First-principles data

CoPdSi₄ (P4/mmm, tetragonal) | LAK | energy of formation -0.1 eV/atom
Mg4La4CdHg3In4 (P-43m) | GAM | energy of formation -0.2 eV/atom
K2NaP (P63/mmc) | DFT-PBEsol | energy of formation -0.3 eV/atom
Mo₅Cu (C2/m, monoclinic) | SevenNet-0 (machine-learned potential) | energy of formation 0.2 eV/atom
gamma TiAl | RPA@r2SCAN | energy of formation -0.4 eV/atom; vs expt.: formation enthalpy = -72.7 kJ/mol
Fe₆Si (R3̄m, rhombohedral), ferromagnetic order | optPBE-vdW | energy of formation -0.1 eV/atom
MoPt₂Al₄ (R3̄m, rhombohedral) | DFT-PBEsol | energy of formation -0.7 eV/atom
Nb₄MoIr₃ (I4/mmm, tetragonal) | hybrid DFT (HSE06) (remark: doubtful: it includes the strain energy of another functional's geometry) | energy of formation -0.4 eV/atom
In₆Ag₂Ga (P3̄m1, trigonal) | DFT-PBEsol | energy of formation 0.0 eV/atom
YBrClI (P1̄, triclinic) | DFT (r2SCAN) | energy of formation -2.2 eV/atom
Hf₄N₃ (R3̄m, rhombohedral) | PET-MAD-S 1.6 (machine-learned potential) | energy of formation -1.7 eV/atom
Pb3HgS4 (P4/mmm) | vdW-DF3-opt2 (remark: doubtful: it includes the strain energy of another functional's geometry) | energy of formation -0.5 eV/atom